Simulation summary

Calculations on SiO₂ in Ima2 (+1% uniaxial deformation along [100]) with DFT-PBEsol yield a calculated band gap of 5.7 eV. Measurements on unstrained SiO2 (amorphous, fused silica) find a band gap of 9.0 eV (298 K). Calculations on a freestanding sheet of Ge₂PBr with HSE03 yield a calculated band gap of 1.5 eV. With DFT-r2SCAN, we obtain for AgBiO₂ in P4mm (in the AuBiO₂ lattice) a calculated band gap of 0.5 eV. Calculations on Hf₂Mo₂CN₃ in R3̄m with DFT-r2SCAN yield a calculated band gap of 0.0 eV. Calculations on Pd₂AuIn in Fm3̄m with DFT (LDA) yield a calculated band gap of 0.0 eV. With DFT-PBEsol, we obtain for CdSiN2 in Cm (on the lattice of MnSiN2) a calculated band gap of 0.3 eV. With DFT-HSE06, we obtain for SiGeO₄ in Pnc2 a calculated band gap of 5.4 eV. With MS2, we obtain for ZrHf₃O₈ in P4̄m2 a calculated band gap of 4.4 eV. Calculations on CdZn₃S₄ in P3m1 with DFT (LDA) yield a calculated band gap of 1.3 eV. As measured, Cd0.25Zn0.75S (alloy, P63mc) has a band gap of 3.2 eV (film, optical absorption). Calculations on Cu₂InGaTe₄ in I4̄ with DFT-PBEsol yield a calculated band gap of 0.2 eV. When Cu2InGaTe4 (alloy, I-42d) is measured, the band gap is 1.27 eV (film, optical absorption). Calculations on NbTa₂Si₆ in C2/m with DFT (LDA) yield a calculated band gap of 0.0 eV. With PBE+D4, we obtain for InGaAs₂ in R3̄m ((0001)-plane biaxial strain: -1.6%) a calculated band gap of 0.0 eV. Experimentally, Ga0.5In0.5As (alloy, F-43m) has a band gap of 0.72 eV (polycrystal, 300 K, direct, n = 5e16 to 2.5e18 cm-3, photoconductivity). With DFT-PBEsol, we obtain for Cd₃Se₂Te in P3m1 (+2.25% uniaxial deformation along [0001]) a calculated band gap of 0.0 eV. Calculations on LaSO in Cmce ((001)-plane biaxial strain: -0.75%) with DFT-PBEsol yield a calculated band gap of 1.4 eV. In experiments on LaSO (Cmce), the optical gap is 2.56 eV (the onset of absorption within the sulphur pairs, at an unstated temperature, by diffuse reflectance, on a powder). With HSE06@PBE, we obtain for TaNbO₅ in Pmc2₁ a calculated band gap of 4.6 eV. With GFN1-xTB (tight binding), we obtain for W₃MoS₇Se in P3m1 ((0001)-plane biaxial strain: -1%) a calculated band gap of 0.5 eV. With r²SCAN+rVV10, we obtain for ZrNbO₄ in P2₁ a calculated band gap of 0.0 eV. With DFT (LDA), we obtain for Ga3Al2As5 in I-4m2 a calculated band gap of 0.5 eV. Measurements on Al0.40Ga0.60As (alloy, F-43m) find a band gap of 1.92 eV (film, 296 K, band-edge photoluminescence peak energy, composition by AES). With DFT-HSE06, we obtain for alpha-Si3N4 in P31c a calculated band gap of 6.1 eV. Experiment gives Si3N4 (P31c) an optical gap of 5.6 eV (powder, diffuse reflectance edge). With DFT-r2SCAN, we obtain for Nb₄CrN₅ in C2/m a calculated band gap of 0.0 eV. With rev-vdW-DF2, we obtain for Sn5C4Ge in R3m (-1.5% biaxial strain in the (0001) plane) a calculated band gap of 0.0 eV. Calculations on Sc12MnCoTe4 in P-62m (at 8 GPa) with LAK yield a calculated band gap of 0.0 eV. With DFT-HSE06, we obtain for SrZrO₃ in Pm3̄m (under an applied pressure of 20 GPa) a calculated band gap of 5.1 eV. With HSE06@PBE, we obtain for CaCdF4 in R-3m (+2.25% biaxial strain in the (10-10) plane, other dimensions held) a calculated band gap of 6.0 eV. With PBE0@PBE, we obtain for cubic perovskite CsCaF₃ in Pm3̄m ((001)-plane biaxial strain: +1%) a calculated band gap of 10.1 eV. With B3LYP, we obtain for MgCd₃Zn₄O₈ in Pm (+2.25% uniaxial deformation along [001]) a calculated band gap of 2.2 eV. Calculations on Ge₄SSe₂Te in Pm ((001)-plane biaxial strain: +1%) with rev-vdW-DF2 yield a calculated band gap of 0.7 eV. Calculations on Zn₂HfSnO₆ in R3 (+2% biaxial (0001) strain at constant perpendicular cell length) with HSE06@PBE (remark: doubtful: the cells may differ in a second way, such as a distortion that only some of them made, so their differences needn't come from the stated change) yield a calculated band gap of 4.4 eV. With GFN1-xTB (tight binding), we obtain for 21R-SiC (+1.5% biaxial (112̄0) strain at constant perpendicular cell length) a calculated band gap of 2.1 eV. When unstrained SiC (21R, R3m) is measured, the band gap is 2.86 eV (exciton energy gap, at 4.2 or 6 K). Calculations on Sn₄Se₅S₃ in Cm (uniaxial [001] strain of +4.5%, laterally clamped) with HSE06@PBE yield a calculated band gap of 1.3 eV. Calculations on rock salt GaN with DFT (LDA) yield a calculated band gap of 0.6 eV. Experiment gives GaN (adamantine) a band gap of 3.4 eV (300 K). Calculations on MgTe3 in P-421m (-1% biaxial strain in the (001) plane) with HSE06@PBE yield a calculated band gap of 0.9 eV.